DFT results

rubidium tetrafluoroborate [Cmcm] was studied in PBEsol, where its ρ_calc equals 2.627 g/cm³, its avg. NN distance r_NN equals 1.645 Å, its lattice parameter a equals 7.756 Å, its lattice parameter b equals 7.069 Å, its c-axis lattice parameter equals 7.944 Å and its average Rb-site bond length (8 nearest neighbors) equals 2.894 Å.

Ba3VO5 [I4/mcm] was studied in LDA, where its ρ_calc equals 6.168 g/cm³, its avg. NN distance r_NN equals 2.168 Å, its c-axis lattice parameter equals 11.61 Å and its average V-site bond length (4 nearest neighbors) equals 1.758 Å.

Experimentally, unstrained PbSe (cubic, Fm-3m) has a density of 8.15 g/cm³. rock-salt lead selenide (+1.6% strain applied along the [110] axis) was studied in PBEsol, where its ρ_calc equals 8.313 g/cm³, its avg. NN distance r_NN equals 3.050 Å, its minimum first-shell coordination distance d_min of Se equals 3.050 Å, its longest center-to-vertex distance in the Se coordination polyhedron equals 3.062 Å and its mean lateral strain ε_lat equals -0.515 %.

Within PBEsol, the sodium lanthanum zirconium oxide NaLaZr₂O₆ [Fm3̄m] is found to have a ρ_calc of 5.303 g/cm³, an avg. NN distance r_NN of 2.220 Å, a lattice parameter a of 8.201 Å and a shortest distance between zirconium and a neighbouring atom of 2.050 Å.

CCu₂Mg₂O [R3m] was studied in PBEsol, where its ρ_calc equals 4.784 g/cm³, its avg. NN distance r_NN equals 2.149 Å, its lattice parameter a equals 3.682 Å, its c-axis lattice parameter equals 18.07 Å and its mean radius of the first coordination shell around the copper site equals 2.415 Å.

Measurements on O6Sr2TeZn (C2/m) find b = 5.62 Å (room-temperature powder XRD, on the paper's own axes). Within PBEsol, O₆Sr₂TeZn [C2/m] is found to have a ρ_calc of 6.133 g/cm³, an avg. NN distance r_NN of 2.066 Å, a lattice parameter a of 9.704 Å, a lattice parameter b of 5.605 Å, a c-axis lattice parameter of 5.681 Å and an interaxial angle β in the conventional cell of 125.6 degrees.

SiSn [P6₃mc] was studied in PBE, where its ρ_calc equals 4.369 g/cm³, its avg. NN distance r_NN equals 2.623 Å, its lattice parameter a equals 4.277 Å, its c-axis lattice parameter equals 7.043 Å and its shortest distance between tin and a neighbouring atom equals 2.623 Å.

the barium zirconium titanium oxide Ba₂ZrTiO₆ [Fm3̄m] was studied in LDA, where its ρ_calc equals 6.410 g/cm³, its avg. NN distance r_NN equals 2.152 Å, its lattice parameter a equals 8.083 Å and its average Ba-site bond length (8 nearest neighbors) equals 2.859 Å.

the scandium gallium nitride ScGaN₂ [Imma] was studied in PBEsol, where its ρ_calc equals 5.721 g/cm³, its avg. NN distance r_NN equals 2.146 Å, its lattice parameter a equals 6.209 Å, its lattice parameter b equals 8.676 Å and its c-axis lattice parameter equals 6.150 Å.

the magnesium zinc oxide Mg₂ZnO₃ [P6₃mc] was studied in r2SCAN, where its ρ_calc equals 3.800 g/cm³, its avg. NN distance r_NN equals 1.971 Å, its lattice parameter a equals 3.268 Å and its c-axis lattice parameter equals 15.31 Å.

Within PBEsol, the hafnium zirconium vanadium oxide HfZrV₂O₈ [C222] is found to have a ρ_calc of 5.624 g/cm³, an avg. NN distance r_NN of 1.948 Å, a lattice parameter a of 5.436 Å, a lattice parameter b of 9.986 Å, a c-axis lattice parameter of 5.435 Å and an average V-site bond length (6 nearest neighbors) of 1.941 Å.

Measurements on NbAs (tetragonal, I41md) find a density of 7.93 g/cm³. Within PBE, NbAs [Fm-3m] is found to have a ρ_calc of 7.606 g/cm³, an avg. NN distance r_NN of 2.636 Å, a lattice parameter a of 5.272 Å and a shortest distance between niobium and a neighbouring atom of 2.636 Å.

Experiment gives NdB6 (Pm-3m) a density of 4.93 g/cm³ and a = 4.11 Å (CaB6 type (D21)). neodymium hexaboride [Pm3̄m] was studied in PBE, where its ρ_calc equals 4.890 g/cm³, its avg. NN distance r_NN equals 1.854 Å, its lattice parameter a equals 4.141 Å and its average Nd-site bond length (24 nearest neighbors) equals 3.043 Å.

the indium silver oxide InAgO [P4̄2m] was studied in PBEsol, where its ρ_calc equals 6.716 g/cm³, its avg. NN distance r_NN equals 2.124 Å, its lattice parameter a equals 5.164 Å, its c-axis lattice parameter equals 8.851 Å and its average Ag-site bond length (2 nearest neighbors) equals 2.056 Å.

Experimentally, unstrained ZnCr2S4 (kalininite, Fd-3m) has a density of 4.04 g/cm³. spinel ZnCr2S4 [Fd-3m] (-0.5% uniaxial strain along [001]) was studied in PBE, where its ρ_calc equals 3.920 g/cm³, its avg. NN distance r_NN equals 2.368 Å, its minimum first-shell coordination distance d_min of Cr equals 2.404 Å, its longest center-to-vertex distance in the Cr coordination polyhedron equals 2.408 Å and its mean lateral strain ε_lat equals 0.167 %.

Within r2SCAN, the lanthanum barium niobium oxide LaBa₂NbO₆ [P4/mmm] is found to have a ρ_calc of 5.988 g/cm³, an avg. NN distance r_NN of 2.277 Å, a lattice parameter a of 4.372 Å, a c-axis lattice parameter of 8.742 Å and an average Ba-site bond length (12 nearest neighbors) of 3.096 Å.